Simulation summary

| Compound | Symmetry | System | Method | Remark | Result | measured |
|---|---|---|---|---|---|---|
| BiSb3Te6 | Cm | +2% biaxial strain in the (100) plane | PBE+D3(BJ) | doubtful | D(E) averaged from about 0.2 eV below to about 0.2 eV above EF 0.045 states/eV per atom | - |
| Ga5Y | P6/mmm | - | RPBE | - | D(E) averaged from about 0.2 eV below to about 0.2 eV above EF 0.519 states/eV per atom | - |
| AsCdLiO4 | I-4 | - | GGA-PBEsol | doubtful | mh* (harmonic average over directions) 3.941 m_0 | - |
| NbO8Zr3 | R-3m | - | GGA-PBEsol | - | formation energy from the elements -3.24 eV/atom | - |
| SiBr3 | C2/m | +3.38% shear strain between [100] and [010] | rev-vdW-DF2 | - | minimum optical phonon frequency ω_min at the Γ point (imaginary modes negative) 22.20 cm^-1 | - |
| MoS2Se2Sn | P-6m2 | - | GGA-PBE | doubtful: it includes the strain energy of another functional's geometry | formation energy from the elements -0.33 eV/atom | - |
| AgAl | R-3m | +0.8% uniaxial strain along [0001] | PW91 | - | calculated band-gap energy 0.00 eV | - |
| BaO6PbZr2 | Pm | - | revTPSS | doubtful: it includes the strain energy of another functional's geometry | formation energy from the elements -2.91 eV/atom | - |
| As5Ga6P | Cm | -2.25% biaxial strain in the (001) plane | GW (G0W0 from PBE) | - | calculated direct gap Eg,dir 1.283 eV | - |
| CdSe2Zn | Cm | -2.4% biaxial strain in the (001) plane | Stillinger-Weber (force field) | - | strain energy 10.51 meV atom⁻¹; mean biaxial stress (tension positive) -2.796 GPa | - |
| Cu3In | P-3m1 | at 6 GPa | LDA | - | mean Fermi velocity ⟨vF⟩ 8.585 10⁵ m/s | - |
| BaAg2Se2 | I4/mmm | +2% biaxial strain in the (001) plane, other dimensions held | GGA-PBE | without LO-TO splitting | highest Γ-point phonon frequency 146 cm^-1 | - |
| Co2NiTi | P4/mmm | - | LDA | - | magnetic moment 0.33 μB per atom | - |
| Zr4C3N | Pm-3m | on the lattice of Ti4C3N | r²SCAN | doubtful | D(E) averaged from about 0.2 eV below to about 0.2 eV above EF 0.169 states/eV per atom | - |
| O5Ta2 | Pbam | - | PBE0 | - | calculated band-gap energy 4.78 eV | O5Ta2 (Amm2): band gap = 4.0 eV (powder, diffuse reflectance) |
| Ag3Cu3GaSb | R3m | - | PET-OMat-S (machine-learned potential) | - | minimum optical phonon frequency ω_min at the Γ point (imaginary modes negative) 21.37 cm^-1 | - |
| GeO4Sn | Cmmm | at 7.5 GPa | rigid-ion Morse (force field) | - | minimum optical phonon frequency ω_min at the Γ point (imaginary modes negative) 181.9 cm^-1 | - |
| Cl6TiV | P-31m | +0.8% uniaxial strain along [0001] | PBE+D3(BJ) | - | D(E) averaged from about 0.2 eV below to about 0.2 eV above EF 0.640 states/eV per atom; spin polarisation near the Fermi level 69.68 %; maximum local spin moment 1.864 μB; uniaxial stress σ (positive in tension) 0.622 GPa | - |
| AsTe | Fm-3m | +2.4% uniaxial strain along [111] | r²SCAN | - | uniaxial stress σ (positive in tension) 1.069 GPa | - |
| CNNbTa | Pmm2 | +3% uniaxial strain along [010] | GGA-PBE | - | calculated band-gap energy 0.00 eV | - |
| BiNbO6Sr2 | I4/m | - | GGA-PBE | - | calculated band-gap energy 2.24 eV | - |
| SSeSn | - | nanosheet | GGA-PBEsol | without LO-TO splitting | highest Γ-point phonon frequency 327 cm^-1 | - |
| CoFe2NiPd2 | Amm2 | +3% uniaxial strain along [010] | GGA-PBE | - | lattice parameter a 3.732 Å; cell parameter along the b axis 3.809 Å; cell parameter along the c axis 10.94 Å; ρ_calc 9.448 g cm⁻³; ⟨dNN⟩ 2.567 Å; shortest Fe–neighbor distance in the first coordination shell 2.556 Å | - |
| GeMg2O4Zn | R3m | - | WC | - | mh* (harmonic average over directions) 2.362 m_0 | - |
| MoSi4Zr | P2 | +1.6% biaxial strain in the (010) plane | r²SCAN | - | lattice parameter a 4.893 Å; cell parameter along the b axis 6.585 Å; cell parameter along the c axis 8.515 Å; ρ_calc 5.439 g cm⁻³; ⟨dNN⟩ 2.566 Å; shortest Zr–neighbor distance in the first coordination shell 2.638 Å | - |
| O9Pb3Ti2Zr | Pmm2 | -1% biaxial strain in the (100) plane | r²SCAN | - | mh* (harmonic average over directions) 0.525 m_0; strain energy 1.800 meV atom⁻¹; mean biaxial stress (tension positive) -1.908 GPa | - |
| La2SSe2 | P-6m2 | +1.2% biaxial strain in the (10-10) plane | PET-MAD-S 1.6+D3(BJ) (machine-learned potential) | without LO-TO splitting | highest Γ-point phonon frequency 321 cm^-1 | - |
| MgCdSnGeO6 | R3 | -1.5% biaxial strain in the (0001) plane | vdW-DF-cx | - | CBM effective mass 0.22 m_0 | - |
| zinc-blende SiGe | F-43m | -0.75% biaxial strain in the (001) plane | GGA-PBEsol | - | atomic volume 21.3 Å³/atom | - |
| B20 CoSi | P213 | - | AM05 | without LO-TO splitting | highest Γ-point phonon frequency 447 cm^-1 | highest zone-centre phonon = 420 cm⁻¹ (single crystal, infrared reflectivity) |
| BaBi2 | Cmcm | - | LAK | - | D(E) averaged from about 0.2 eV below to about 0.2 eV above EF 0.322 states/eV per atom | - |
| AlCu2Ti | P4/mmm | - | MACE-MPA-0 (machine-learned potential) | doubtful: it relaxed to a cell whose proportions differ from the given one's by over 8% | bulk elastic modulus 118 GPa | - |